DFT results

hybrid DFT (HSE06) run on ordered Mg0.25Cd0.5Zn0.25O (P3m1, trigonal), neutral Cd-on-Mg antisite (site 2 of 2), 48-site supercell finished: calculated widest DOS gap near the Fermi level EF = 1.181 eV, calculated gap between the highest occupied and lowest unoccupied levels = 1.181 eV
DFT (LDA) run on HfSn3O8 (Cm, monoclinic), neutral O self-interstitial, 36-site supercell finished: calculated widest DOS gap near the Fermi level EF = 2.286 eV, calculated gap between the highest occupied and lowest unoccupied levels = 2.286 eV
rMS-RPBEl run on ordered AlAs0.75Sb0.25 (P3m1, trigonal) finished: calculated widest DOS gap near the Fermi level EF = 0.784 eV, calculated gap between the highest occupied and lowest unoccupied levels = 0.784 eV
hybrid DFT (HSE06) run on ordered Hg0.375Zn0.625S0.5Te0.5 (Pm, monoclinic), neutral Hg vacancy (next to 4 S), 32-site supercell (remark: doubtful: the run may have ended in a false, metastable or unconverged electronic or spin state) finished: calculated widest DOS gap near the Fermi level EF = 0.984 eV, calculated gap between the highest occupied and lowest unoccupied levels = 0.000 eV
HSEsol run on Cu2HgBr3I (Cm), neutral Br-on-I antisite, 35-atom cell finished: calculated widest DOS gap near the Fermi level EF = 1.506 eV, calculated gap between the highest occupied and lowest unoccupied levels = 1.506 eV
hybrid DFT (HSE06) run on InGaAlN3 (Cc, monoclinic) finished: calculated widest DOS gap near the Fermi level EF = 2.894 eV, calculated gap between the highest occupied and lowest unoccupied levels = 2.894 eV
DFT (LDA) run on ordered Sr0.75Ca0.25F2 (I4/mmm, tetragonal) finished: calculated widest DOS gap near the Fermi level EF = 6.593 eV, calculated gap between the highest occupied and lowest unoccupied levels = 6.593 eV
DFT-PBEsol run on Cd2OS (Cm), neutral O vacancy (site 1 of 2), 32-atom cell finished: calculated widest DOS gap near the Fermi level EF = 1.160 eV, calculated gap between the highest occupied and lowest unoccupied levels = 1.160 eV
hybrid DFT (HSE06) run on Ca4PdN2 (Cmcm, orthorhombic), La substitutional on Ca (4-fold site), 1 of 16 replaced finished: calculated widest DOS gap near the Fermi level EF = 0.398 eV, calculated gap between the highest occupied and lowest unoccupied levels = 0.000 eV
r2SCAN+D3(BJ) run on skippenite (Bi2Se2Te) (R-3m, rhombohedral), Si substitutional on Te, 1 of 7 replaced finished: calculated widest DOS gap near the Fermi level EF = 0.959 eV, calculated gap between the highest occupied and lowest unoccupied levels = 0.000 eV [lab value: undoped Bi2Se2Te (alloy, R-3m): band gap = 0.25 eV (ARPES at 10-80 K)]
B1WC run on ilmenite-type zinc metasilicate (R-3, rhombohedral) finished: calculated widest DOS gap near the Fermi level EF = 5.638 eV, calculated gap between the highest occupied and lowest unoccupied levels = 5.638 eV
hybrid DFT (HSE06) run on Ni4ZnO5 (C2/m, monoclinic) (remark: not the ground state) finished: calculated widest DOS gap near the Fermi level EF = 3.362 eV, calculated gap between the highest occupied and lowest unoccupied levels = 3.362 eV, maximum local spin moment = 1.735 μB
DD-RSH-CAM run on RbCl2 (I4/mmm, tetragonal), neutral interstitial Ar, 30-site supercell finished: calculated widest DOS gap near the Fermi level EF = 5.192 eV, calculated gap between the highest occupied and lowest unoccupied levels = 5.192 eV
hybrid DFT (HSE06) run on Zn7S5Te2 (P1, triclinic), Sb substitutional on S (site 3 of 5), 1 of 10 replaced finished: calculated widest DOS gap near the Fermi level EF = 1.718 eV, calculated gap between the highest occupied and lowest unoccupied levels = 0.000 eV
DFT-PBEsol run on RaMn2O3 (C2/m, monoclinic), Al substitutional on Mn, 1 of 12 replaced (remark: doubtful: the moment doesn't fit the electron count, so bands are partly filled on this k-mesh) finished: calculated widest DOS gap near the Fermi level EF = 0.605 eV, calculated gap between the highest occupied and lowest unoccupied levels = 0.000 eV
hybrid DFT (HSE06) run on Cd9Se3Te5S (P31m), close pair finished: calculated widest DOS gap near the Fermi level EF = 1.073 eV, calculated gap between the highest occupied and lowest unoccupied levels = 1.073 eV, pair interaction energy E_int (negative values indicate attraction) = 0.103 eV
hybrid DFT (HSE06) run on Cd2HgZn3Te6 (Pm, monoclinic) finished: calculated widest DOS gap near the Fermi level EF = 1.362 eV, calculated gap between the highest occupied and lowest unoccupied levels = 1.362 eV
hybrid DFT (HSE06) run on Mg3Y2Si3N8 (Pm, monoclinic), neutral interstitial H, 32-site supercell finished: calculated widest DOS gap near the Fermi level EF = 2.655 eV, calculated gap between the highest occupied and lowest unoccupied levels = 0.000 eV
r2SCAN+rVV10 run on Ba2BiNbO6 (C2/c, monoclinic) finished: calculated widest DOS gap near the Fermi level EF = 2.527 eV, calculated gap between the highest occupied and lowest unoccupied levels = 2.527 eV [lab value: Ba2BiNbO6 (double perovskite, R-3): band gap = 2.8 eV (film, 300 K, UV-vis-NIR absorption)]
DSH run on pyrite-type GeN2 (Pa-3), O substituting for N, 1 in 16 finished: calculated widest DOS gap near the Fermi level EF = 2.596 eV, calculated gap between the highest occupied and lowest unoccupied levels = 2.596 eV, total magnetization of the cell = 1 μB, maximum local spin moment = 0.597 μB
optPBE-vdW run on Zr2FePtSb2 (I-42d) finished: calculated widest DOS gap near the Fermi level EF = 1.044 eV, calculated gap between the highest occupied and lowest unoccupied levels = 1.044 eV
r2SCAN+D3(BJ)-ATM run on ordered Mg0.125Cd0.875Se0.75Te0.25 (C2, monoclinic), neutral interstitial Li, 32-site supercell finished: calculated widest DOS gap near the Fermi level EF = 1.154 eV, calculated gap between the highest occupied and lowest unoccupied levels = 0.000 eV
hybrid DFT (HSE06) run on HgCN2 (mercury(II) cyanamide) (P21/c, monoclinic) finished: calculated widest DOS gap near the Fermi level EF = 2.957 eV, calculated gap between the highest occupied and lowest unoccupied levels = 2.957 eV
DFT-PBEsol run on MgBi4O8 (P1, triclinic) finished: calculated widest DOS gap near the Fermi level EF = 1.258 eV, calculated gap between the highest occupied and lowest unoccupied levels = 0.576 eV
r2SCAN+D3(BJ)-ATM run on ordered In0.75Al0.25As (I-42m, tetragonal), S substitutional on As, 1 of 16 replaced finished: calculated widest DOS gap near the Fermi level EF = 0.617 eV, calculated gap between the highest occupied and lowest unoccupied levels = 0.000 eV
TASK run on Zn2TiO4 (zinc orthotitanate) (Imma, orthorhombic), Li substitutional on Zn (4-fold site), 1 of 8 replaced finished: calculated widest DOS gap near the Fermi level EF = 2.291 eV, calculated gap between the highest occupied and lowest unoccupied levels = 0.000 eV [lab value: undoped Zn2TiO4 (cubic inverse spinel, Fd-3m): optical gap = 3.56 eV (direct Tauc plot, phase assigned within multiphase powder, diffuse reflectance Tauc plot)]
optB88-vdW run on tetragonal PbTiO3 (P4mm) finished: calculated widest DOS gap near the Fermi level EF = 1.829 eV, calculated gap between the highest occupied and lowest unoccupied levels = 1.829 eV
r2SCAN+D3(BJ) run on gamma-GaSe (R3m), Mg substituting for Se (site 1 of 2), 1 in 14 finished: calculated widest DOS gap near the Fermi level EF = 0.487 eV, calculated gap between the highest occupied and lowest unoccupied levels = 0.000 eV [lab value: undoped GaSe (R3m): band gap = 2.1 eV (Photoluminescence)]
DFT (LDA) run on delafossite copper gallium oxide finished: calculated widest DOS gap near the Fermi level EF = 0.826 eV, calculated gap between the highest occupied and lowest unoccupied levels = 0.826 eV [lab value: band gap = 2.55 eV (powder, optical absorption)]
r2SCAN+rVV10 run on In4GaAl3N8 (P3m1), B substituting for Al (site 3 of 3), 1 in 9 finished: calculated widest DOS gap near the Fermi level EF = 0.854 eV, calculated gap between the highest occupied and lowest unoccupied levels = 0.854 eV
DFT (r2SCAN) run on Hf3Sn2S5Se5 (P3m1), neutral Se vacancy (site 3 of 5), 45-atom cell (remark: doubtful: the moment doesn't fit the electron count, so bands are partly filled on this k-mesh) finished: calculated widest DOS gap near the Fermi level EF = 0.268 eV, calculated gap between the highest occupied and lowest unoccupied levels = 0.000 eV
hybrid DFT (HSE06) run on Rb2NaCrCl6 (Fm-3m, cubic), Zn substitutional on Cr, 1 of 4 replaced finished: calculated widest DOS gap near the Fermi level EF = 1.976 eV, total magnetization of the cell = 8 μB, maximum local spin moment = 2.903 μB